When Sc<sub>3</sub>AgAl<sub>3</sub>Si<sub>2</sub> (#189) is calculated with r²SCAN, the V<sub>zz</sub>(Sc) is 0.95 ×10²¹ V/m², the electric field gradient asymmetry η at the scandium nucleus is 0.23, the abs(C<sub>Q</sub>) for Sc is 5.07 MHz, the highest nuclear quadrupole resonance frequency of scandium is 1.08 MHz, the V<sub>zz</sub>(Ag) is -3.14 ×10²¹ V/m² and the electric field gradient asymmetry η at the silver nucleus is 0.00.

When YPtBi (F-43m) is calculated with r2SCAN+rVV10, the N_4d(E<sub>F</sub>) of Y in states/(eV·Y atom) is 0.021, the N_5d(E<sub>F</sub>) of Pt in states/(eV·Pt atom) is 0.001, the N_6s(E<sub>F</sub>) of Bi in states/(eV·Bi atom) is 0.00 and the N_6p(E<sub>F</sub>) of Bi in states/(eV·Bi atom) is 0.006.

When Mg2PN3 (Cmc21) is calculated with r2SCAN shifted to the HSE06 gap, the direct absorption onset at α = 1 μm⁻¹ is 5.93 eV, the calculated absorption onset relative to the band gap is 0.87 eV, the direct absorption onset at α = 10 μm⁻¹ is 6.37 eV, the direct optical absorption coefficient α at λ = 589 nm is 0.00 per μm and the ideal solar cell efficiency for a 0.5 μm thick absorber with direct absorption only is 0.0 %.

When Rb<sub>4</sub>Na<sub>2</sub>BiSb (#187) is calculated with HSE06, the calculated min. direct gap is 0.58 eV, the calculated band gap with SOC is 0.10 eV and the calculated smallest direct gap including spin–orbit coupling (SOC) is 0.10 eV.

We ran r2SCAN+U on In<sub>3</sub>CrF<sub>6</sub> (#225) and found that its largest sphere-integrated spin magnetisation is 2.43 μ_B.

We ran r2SCAN+U+rVV10 on PbMnGe<sub>2</sub>Cl<sub>8</sub> (#2) and found that its formation energy from the elements is -1.1 eV per atom.

We ran r²SCAN on NaCd<sub>2</sub>GaF<sub>8</sub> (#65) and found that its mean Na Bader volume is 8.4 Å3, its mean Cd Bader volume is 14.6 Å3, its mean Ga Bader volume is 6.5 Å3 and its mean F Bader volume is 15.2 Å3.

We ran HSE06 on Fe<sub>2</sub>In<sub>2</sub>O<sub>7</sub> (#227) and found that its max. abs. magnetic moment per Fe atom (within atomic spheres) is 3.61 μ_B.

We ran r²SCAN on SrPdAs (P63/mmc) and found that its V<sub>zz</sub>(Sr) is -2.01 ×10²¹ V/m², its electric field gradient asymmetry η at the strontium nucleus is 0.00, its abs(C<sub>Q</sub>) for Sr is 14.8 MHz, its highest nuclear quadrupole resonance frequency of strontium is 2.47 MHz, its V<sub>zz</sub>(As) is -11.9 ×10²¹ V/m² and its electric field gradient asymmetry η at the arsenic nucleus is 0.00.

When cubic GeTe (#225) is calculated with r2SCAN+rVV10, the K/G is 1.14, the longitudinal wave speed c<sub>L</sub> is 4.32 km/s, the S-wave velocity V<sub>S</sub> is 2.74 km/s, the Debye sound velocity v<sub>D</sub> is 3.02 km/s, the Debye temperature is 302 K and the minimum lattice thermal conductivity is 0.62 W/(m K). Experiment gives GeTe (R3m) a longitudinal speed of sound of 3.437 km/s, a transverse speed of sound of 1.8 km/s (polycrystal, resonant ultrasound spectroscopy) and a mean speed of sound of 2.19 km/s (polycrystal, 295 K, ultrasonic pulse-echo). Experiment gives GeTe (trigonal, distorted NaCl, R3m) a Debye temperature of 205 K (calorimetric, 3-D Debye fit to heat capacity, 50 K to room temperature).

When Rh<sub>2</sub>CoAl (#123) is calculated with r²SCAN, the real relative permittivity (n² − k²) at 633 nm is 2.5 and the imaginary part of the dielectric function at 633 nm is 24.

We ran r2SCAN+U on Rb2TlMn2F7 (I4/mmm) and found that its VB1–VB2 splitting in the spin channel of the VBM is 0.00 eV.

We ran HSE06 on KNaMnO<sub>2</sub> (#66) and found that its max. abs. magnetic moment per Mn atom (within atomic spheres) is 3.93 μ_B.

We ran r²SCAN on CuFeSe<sub>2</sub> (#111) and found that its single-crystal elastic constant C11 is 72.1 GPa, its single-crystal elastic constant C12 is 28.7 GPa, its single-crystal elastic constant C13 is 27.1 GPa, its single-crystal elastic constant C33 is 55.3 GPa, its single-crystal elastic constant C44 is 21.4 GPa and its single-crystal elastic constant C66 is 24.8 GPa.

When SrIrIO<sub>6</sub> (#149) is calculated with r2SCAN shifted to the HSE06 gap + SOC, the n<sub>o</sub>(589 nm) is 3.31 and the index of refraction for c-polarized light (589 nm) is 1.99.

When LaNbGe (#129) is calculated with r²SCAN, the formation energy from the elements is -0.7 eV per atom.